HSE run on beta-ZrNCl finished: calculated direct band gap = 3.18 eV; vs experiment: smallest direct gap 3.4 eV (at an unstated temperature, by optical absorption)
HSE run on CsBr4Cl [Cmcm] finished: calculated direct band gap = 3.41 eV
HSE run on CuVO3 [Fmmm] finished: calculated direct band gap = 2.36 eV
HSE run on CsGeCl3 [Cmc2_1] finished: calculated direct band gap = 2.36 eV
HSE run on lithium zinc arsenide (Li4ZnAs2) [R3m] finished: calculated direct band gap = 1.27 eV
r²SCAN+rVV10 run on actinium silver oxide (AcAgO2) [R-3m] finished: calculated direct band gap = 3.13 eV
HSE run on Ga3CuAs2Se2 [P-4m2] finished: calculated direct band gap = 0.94 eV, mass density = 5.34 g/cc, E_hull (compound itself excluded from the hull) = 10 meV/atom
HSE run on Cs2TeO3 [P-3] finished: calculated direct band gap = 4.85 eV
HSE run on Li3MnCuAs2 [Pmm2] finished: calculated direct band gap = 1.83 eV
HSE run on phe-BeP2N4 finished: calculated direct band gap = 5.76 eV
HSE run on Sr5P3O12F [P6_3/m] finished: calculated direct band gap = 7.15 eV
HSE run on intermetallic Rb4KBi2 [R-3m] finished: calculated direct band gap = 0.11 eV
HSE run on CsLiBe2Cl6 [P1] finished: calculated direct band gap = 7.56 eV
HSE run on RbTi2(PO4)3 [R-3c] finished: calculated direct band gap = 4.53 eV
HSE run on Hf3GeO8 [I-42m] finished: calculated direct band gap = 6.59 eV
r²SCAN run on silver indium sulfide (AgInS2) [R-3m] finished: calculated direct band gap = 0.41 eV; vs experiment: AgInS2 (chalcopyrite, I-42d): band gap 1.9 eV (direct, at unspecified low temperature, electroreflectance)
HSE run on potassium magnesium bromide (KMgBr3) [P6_3/mmc] finished: calculated direct band gap = 5.07 eV
HSE run on barium mercury fluoride (BaHg2F6) [I4/mmm] finished: calculated direct band gap = 3.77 eV
GGA-PBEsol run on SrCa3Zr4O12 [P42mc] finished: calculated direct band gap = 3.81 eV
HSE run on NaRbSeO3 [P-3m1] finished: calculated direct band gap = 5.85 eV
HSE run on indium bromide (InBr) [Fm-3m] finished: calculated direct band gap = 1.64 eV; vs experiment: InBr (Cmcm): smallest direct gap 2.33 eV (2 K, polarised reflection)
HSE run on vacancy-ordered double perovskite Cs2TeBr6 [Fm-3m] finished: calculated direct band gap = 2.81 eV
HSE run on Lu2O2IBr [Pmm2] finished: calculated direct band gap = 4.38 eV
HSE run on platinum iodide (PtI2) [C2/m] finished: calculated direct band gap = 1.92 eV
HSE run on HgF·H2O [Cmmm] finished: calculated direct band gap = 3.52 eV
r²SCAN run on strontium tantalum nitride (SrTa2N4) [Cmcm] finished: calculated direct band gap = 0.91 eV
r²SCAN run on RhSCl [P6_3mc] finished: calculated direct band gap = 1.89 eV
HSE run on NaCaP [P-62m] finished: calculated direct band gap = 2.06 eV
HSE run on CsHoCdTe3 [Cmcm] (remark: 4f levels left out) finished: calculated direct band gap = 2.30 eV
r²SCAN run on tantalum oxide (Ta2O5) [I-4] finished: calculated direct band gap = 3.49 eV; vs experiment: Ta2O5 (Amm2): band gap 4.0 eV (powder, diffuse reflectance)
HSE run on silver tin bromide (Ag2SnBr6) [P-31m] finished: calculated direct band gap = 0.99 eV
HSE run on K2PtBr4 [P4/mmm] finished: calculated direct band gap = 2.79 eV